Simulation summary

1. Hf3TiNb2CoSb2 (space group Amm2): r²SCAN+rVV10 E_f -0.39 eV atom⁻¹
2. Ti4CoPd (space group P4/mmm), neutral titanium monovacancy (V_Ti) (13-fold site), cell size N_atoms = 24: r²SCAN+rVV10 density of electronic states g(E) within roughly 0.4 eV on either side of the Fermi level 0.777 states/eV per atom, spin polarization ratio near the Fermi energy 0.00 %, net spin magnetic moment per cell 6.017 μ_B, largest local magnetic moment (spin contribution) 1.208 μ_B
3. Rh2O3(II)-type gallium oxide, (100) surface plane, 3.7 Å thin film: HSE06 calculated Eg (direct) 3.616 eV [experiment: bulk Ga2O3 (β, C2/m): smallest direct gap = 4.9 eV (ARPES)]
4. Ba4CuZn (space group P4/mmm), (110) surface plane, 11.3 Å thin film: HSE06 calculated energy band gap 0.00 eV
5. Nb4Au (space group C2/m), (001) surface plane, 16.2 Å thin film: HSE06 electron work function 3.59 eV
6. YAuCuIn (space group F-43m), (110) surface, 7.1 Å film: rMS-RPBEl electron work function 3.62 eV
7. titanium dioxide-II, cobalt substitutional on titanium (Co_Ti), 1 in every 8 substituted: HSE06 calculated max. energy gap near EF 1.845 eV, calculated HOMO-LUMO energy gap ΔEHL 1.845 eV, net spin magnetic moment per cell 5 μ_B, largest local magnetic moment (spin contribution) 3.292 μ_B [experiment: TiO2 (Pbcn): optical gap = 3.18 eV (nanostructure, roughly, taken as an indirect gap, at an unstated temperature, by EELS and diffuse reflectance, on a nanocrystalline powder)]
8. FeCo5Pd (space group R3m), (11-20) surface plane, 5.1 Å thin film: PBEsol surface energy γ 2.47 J m-2